DFT results

HSE06@PBE gives MgZnF4 (Cmmm) a computed largest E_g near the Fermi energy of 7.671 eV and a computed energy gap between occupied and unoccupied states of 7.671 eV. DFT (LDA) predicts that IrSbS (Pmn21, No. 31) has a computed largest E_g near the Fermi energy of 0.451 eV and a computed energy gap between occupied and unoccupied states of 0.451 eV. MS2 gives the neutral Ge self-interstitial in ordered Si0.5Ge0.5 (R3m, No. 160) (supercell size: 32 atoms) a computed largest E_g near the Fermi energy of 0.405 eV and a computed energy gap between occupied and unoccupied states of 0.000 eV. When Si0.5Ge0.5 (alloy, amorphous) is measured, the optical gap is 1.45 eV (film, hydrogenated a-Si,Ge:H, about 50 at.% Ge, glow discharge, Tauc plot). DFT-PBE predicts that the neutral Rh self-interstitial in 3R-RhCuO2 (supercell size: 28 atoms) has a computed largest E_g near the Fermi energy of 0.263 eV and a computed energy gap between occupied and unoccupied states of 0.000 eV. In experiments on RhCuO2 (R-3m), the optical gap is 1.9 eV (roughly, at an unstated temperature, by diffuse reflectance, on a powder). DFT-PBE predicts that W substituting for vanadium in VGaC2 (R3m, No. 160) (1 of 7 replaced) has a computed largest E_g near the Fermi energy of 0.556 eV and a computed energy gap between occupied and unoccupied states of 0.000 eV. PBE0 predicts that zinc-blende InAs (F-43m) has a computed largest E_g near the Fermi energy of 0.800 eV and a computed energy gap between occupied and unoccupied states of 0.800 eV. In experiments on it, the band gap is 0.36 eV (cubic, 300 K). HSEsol gives a neutral P-site vacancy in a sheet of FePS3 (supercell size: 30 atoms) a computed largest E_g near the Fermi energy of 1.061 eV, a computed energy gap between occupied and unoccupied states of 1.061 eV, a cell spin magnetic moment of 3 μB and a largest local spin magnetic moment μ_spin of 0.583 μB. DFT-HSE06 predicts that a neutral W-site vacancy (site 3 of 4) in ordered WS1.75Te0.25 (P3m1, No. 156) (supercell size: 36 atoms) has a computed largest E_g near the Fermi energy of 0.739 eV and a computed energy gap between occupied and unoccupied states of 0.739 eV. HSE06@PBE predicts that the neutral Sr self-interstitial in PbSb2O6-type SrSb2O6 (supercell size: 27 atoms) has a computed largest E_g near the Fermi energy of 2.466 eV and a computed energy gap between occupied and unoccupied states of 2.234 eV. When undoped SrSb2O6 (P-31m) is measured, the band gap is 5.0 eV (powder, optical). WC gives Al5GaP3As3 (P3m1, No. 156) a computed largest E_g near the Fermi energy of 1.141 eV and a computed energy gap between occupied and unoccupied states of 1.141 eV. DFT (LDA) predicts that N substituting for O (site 1 of 2) in Y4AsO4Cl (P2/m, No. 10) (dopant: N, 12.5%) (remark: doubtful) has a computed largest E_g near the Fermi energy of 0.648 eV. DFT-PBEsol gives Si substituting for Au in AuPS4 (I-4, No. 82) (1 of 4 replaced) a computed largest E_g near the Fermi energy of 1.136 eV and a computed energy gap between occupied and unoccupied states of 0.000 eV.